Formation energy: theory against experiment

FeWO4 (P2/c): calculated: r2SCAN -1.988 eV/atom; PBE -1.732 eV/atom | expt.: -1184 kJ/mol, or -2.045 eV/atom (formation enthalpy, 298 K); -1155 kJ/mol, or -1.9951 eV/atom (formation enthalpy, 298 K); -274.1 kcal/mol, or -1.981 eV/atom (formation enthalpy, ferberite); -1190 kJ/mol, or -2.0556 eV/atom (formation enthalpy, 298 K)
Al4CO4 (Cmc21): calculated: HSE06 -2.402 eV/atom; SevenNet-0+D3(BJ) (machine-learned potential) -2.346 eV/atom; r2SCAN -2.51 eV/atom | expt.: -2303 kJ/mol, or -2.652 eV/atom (formation enthalpy, powder, 298.15 K, vapour pressure measurements)
2H-MoSe2: calculated: HSE06 -0.758 eV/atom; LDA -0.729 eV/atom; vdW-DF3-opt2 -0.685 eV/atom | expt.: -234.4 kJ/mol, or -0.8098 eV/atom (formation enthalpy, 298 K, fluorine combustion calorimetry)
FeSi-type MnSi: calculated: PBE -0.473 eV/atom; PBE0 -0.006 eV/atom; PBEsol -0.569 eV/atom | expt.: -60.7 kJ/mol, or -0.315 eV/atom (formation enthalpy, 298 K); -14.48 kcal/mol, or -0.314 eV/atom (formation enthalpy, 298 K); -58.8 kJ/mol, or -0.305 eV/atom (formation enthalpy, 298 K)
A15 Mo3Ga: calculated: HSE06 -0.179 eV/atom; LDA -0.211 eV/atom; r2SCAN -0.188 eV/atom | expt.: -66.4 kJ/mol, or -0.172 eV/atom (formation enthalpy, powder, high-temperature direct synthesis calorimetry)
rhombohedral perovskite LaAlO3: calculated: PBE -3.274 eV/atom; LDA -3.733 eV/atom; PBEsol -3.416 eV/atom | expt.: -1801.6 kJ/mol, or -3.7345 eV/atom (formation enthalpy, perovskite, 298 K); -3588 kJ/mol for La2Al2O6, or -3.7185 eV/atom (formation enthalpy, 298 K)
C15 HfCo2 (Fd-3m): calculated: r2SCAN -0.276 eV/atom; LDA -0.455 eV/atom; PBE0 -0.176 eV/atom | expt.: -118.2 kJ/mol, or -0.4084 eV/atom (formation enthalpy, 298 K, direct synthesis calorimetry); -118 kJ/mol, or -0.408 eV per atom (formation enthalpy, by direct synthesis calorimetry)
FeBr2 (P-3m1): calculated: HSE06 -1.021 eV/atom; PBE -0.433 eV/atom; LDA -0.271 eV/atom | expt.: -251 kJ/mol, or -0.867 eV/atom (formation enthalpy, 298 K)
Pb2O3 (P21/c): calculated: BEEF-vdW -0.974 eV/atom; r2SCAN -1.097 eV/atom; HSE06 -0.873 eV/atom | expt.: -491.7 kJ/mol, or -1.019 eV/atom (formation enthalpy, 298 K)
beryl (Be3Al2Si6O18): calculated: PBE -2.814 eV/atom; LDA -3.178 eV/atom; r2SCAN -3.075 eV/atom | expt.: -9007 kJ/mol, or -3.2188 eV/atom (formation enthalpy, beryl, 298 K)
Pd2In3 (P-3m1): calculated: PBE -0.465 eV/atom; r2SCAN -0.556 eV/atom; LDA -0.521 eV/atom | expt.: -276.2 kJ/mol, or -0.5726 eV/atom (formation enthalpy, powder, 320 K, liquid-tin solution calorimetry)
zuktamrurite (FeP2): calculated: PBEsol -0.68 eV/atom; r2SCAN -0.433 eV/atom; PBE -0.561 eV/atom | expt.: -42 kcal/mol, or -0.607 eV/atom (formation enthalpy, 298 K)